1. orthorhombic LaBi<sub>2</sub> (110) surface [Cmce, No. 64], slab thickness = 4.6 Å: GGA-PBEsol workfunction 4.1 eV
2. PtSe<sub>2</sub>, neutral antisite Se on the Pt sublattice in a sheet, calculated in a cell of 36 atoms: HSE E<sub>vac</sub> − E<sub>VBM</sub> 5.8 eV
3. rhombohedral Ta<sub>3</sub>NbC<sub>3</sub> [R3m, No. 160]: GGA-PBEsol density of states within about 0.4 eV of the Fermi energy 0.328 states/eV per atom
4. c-BN (110) surface, slab thickness = 3.8 Å: HSEsol theoretical minimum direct band gap 1.968 eV [measured: BN (hexagonal (layered), P63/mmc): smallest direct gap = 6.42 eV (film, 300 K, photocurrent excitation spectroscopy)]
5. WVS2Se2 [P3m1], neutral S-on-V antisite, 24-atom cell, from the pure elements: GGA-PBE (remark: doubtful: it includes the strain energy of another functional's geometry) defect formation energy 5.0 eV
6. 1T-HfS<sub>2</sub> [P-3m1, No. 164], 2D form, 2-layer stack: DFT-LDA theoretical bandgap 1.0 eV [measured: bulk HfS2 (1T, CdI2-type, P-3m1): band gap = 1.99 eV (300 K, optical absorption)]
7. WTe2, neutral W-on-Te antisite in a sheet, 36-atom cell: r²SCAN total spin magnetic moment of the cell 2 μB, largest atomic spin magnetic moment 1.133 μB
8. RuZnB4 [Pmm2]: GGA-PBE formation energy from the elements 0.2 eV per atom
9. MgO, (110)-oriented film, thickness t ≈ 7 Å: GGA-PBEsol theoretical bandgap 1.9 eV
10. tetragonal Si<sub>2</sub>CGe (100) surface [P-4m2, No. 115], slab thickness = 5.2 Å: GGA-PBEsol surface energy 1.2 J m-2
11. tetragonal SnPbSeTe [P4/nmm, No. 129]: DFT-LDA formation energy from the elements -0.4 eV per atom
12. trigonal CdZn<sub>2</sub>Te<sub>3</sub> (11-20) surface [P3m1, No. 156], slab thickness = 6.5 Å: PBE+D3 (remark: doubtful: it includes the strain energy of another functional's geometry) surface energy 0.4 J m-2
13. monoclinic AuSn<sub>4</sub> [C2/c, No. 15], neutral Au-site vacancy, 30-atom simulation cell, Au-rich chemical potentials: GGA-PBEsol defect formation energy 0.9 eV
14. rhombohedral MgZn<sub>3</sub>O<sub>4</sub> (11-20) surface [R3m, No. 160], slab thickness = 4.8 Å: HSEsol EA 3.5 eV
15. TiNbO4 [Cmmm], (010) surface, 3.4 Å film: GGA-PBE workfunction 5.3 eV
16. LiLa2TaO6 [P21/c], (010) surface, 5.8 Å film: GGA-PBEsol E<sub>vac</sub> − E<sub>VBM</sub> 5.2 eV
17. Ni2GeSi, (100) film, about 9 Å thick: RPBE density of states within about 0.2 eV of the Fermi energy 0.373 states/eV per atom
18. monoclinic CoPd<sub>2</sub>Ni<sub>5</sub>Si<sub>8</sub> [Pm, No. 6]: MACE-MPA-0 (machine-learned potential) formation energy from the elements -0.5 eV per atom
19. hexagonal SiSn (11-20) surface [P6<sub>3</sub>mc, No. 186], H-terminated 4.2 Å slab: HSE06@PBE theoretical bandgap 3.3 eV
20. orthorhombic Y<sub>4</sub>S<sub>5</sub>O [P2<sub>1</sub>2<sub>1</sub>2, No. 18]: GGA-PBEsol mean bond length at the S site for 4-fold coordination 2.731 Å
21. Ag3Pd [Pm-3m]: AM05 ⟨v<sub>F</sub>⟩ 8.797 10⁵ m/s
22. monoclinic Ge<sub>2</sub>BiSbTe<sub>5</sub> (010) surface [Cm, No. 8], slab thickness = 6.1 Å: r²SCAN E<sub>vac</sub> − E<sub>VBM</sub> 4.7 eV
23. face-centered cubic Cu: r²SCAN density of states within about 0.4 eV of the Fermi energy 0.301 states/eV per atom
24. hexagonal Rb<sub>3</sub>Cr<sub>2</sub>Cl<sub>9</sub> [P6<sub>3</sub>/mmc, No. 194], Re incorporated on the Cr sublattice, 1 out of 4: r²SCAN total spin magnetic moment of the cell 11 μB, largest atomic spin magnetic moment 2.650 μB